## PtCuSn2 in No. 164, -1.6% (0001) biaxial strain
PBEsol results
lattice constant a: 4.062 Å
lattice constant c: 5.294 Å
density: 10.89 g/cm³
mean distance to the nearest neighbour: 2.664 Å
shortest distance from Cu to its first shell of neighbours: 2.647 Å
longest distance from Cu to its first shell of neighbours: 2.681 Å

## GeIn2Te4 in No. 166
PET-MAD-S 1.6 (machine-learned potential) results
remark: without LO-TO splitting
highest zone-center phonon: 158 cm-1

## MgCd2ZnS4 in P3m1
PBE results
computed smallest direct gap: 1.695 eV

## Ba5SrMn6O18 in P-6m2
PBE+U results
magnetic moment: 0.00 μB/atom

## antifluorite Li2Te in Fm-3m
PBE results
volume: 23.0 Å³/atom
lab value: volume 22.93 Å³/atom (diffraction)

## InGa3Al2N6 in P-4m2
PBE results
lattice constant a: 3.236 Å
lattice constant c: 13.77 Å
density: 5.320 g/cm³
mean distance to the nearest neighbour: 1.960 Å
shortest distance from In to its first shell of neighbours: 2.144 Å
longest distance from In to its first shell of neighbours: 2.144 Å

## Ga2AlAsSb2 in No. 44, -3% (001) biaxial strain
PBE results
energy relative to the unstrained cell: 14.85 meV/atom
mean in-plane stress, positive in tension: -2.888 GPa

## CrVS4 in P2/m, -4.5% biaxial strain in the (001) plane
PBE+D3(BJ) results
lattice constant a: 5.201 Å
lattice constant b: 3.005 Å
lattice constant c: 5.870 Å
density: 4.183 g/cm³
mean distance to the nearest neighbour: 2.287 Å
shortest distance from V to its first shell of neighbours: 2.298 Å

## trigonal selenium in No. 154
PBEsol+D3 results
volume: 22.9 Å³/atom
lab value: volume 27.26 Å³/atom (diffraction)

## tetragonal CaTiO3 in I4/mcm, -2% biaxial strain in the (001) plane
PET-MAD-S 1.6 (machine-learned potential) results
energy relative to the unstrained cell: 9.466 meV/atom
mean in-plane stress, positive in tension: -7.012 GPa

## Ba3ZrTi2O9 in No. 38, +2% (001) biaxial strain
PET-OMAD-S (machine-learned potential) results
volume: 13.6 Å³/atom

## paraelectric lithium niobate
SevenNet-0+D3(BJ) (machine-learned potential) results
volume: 10.9 Å³/atom
lab value: volume 10.29 Å³/atom (diffraction)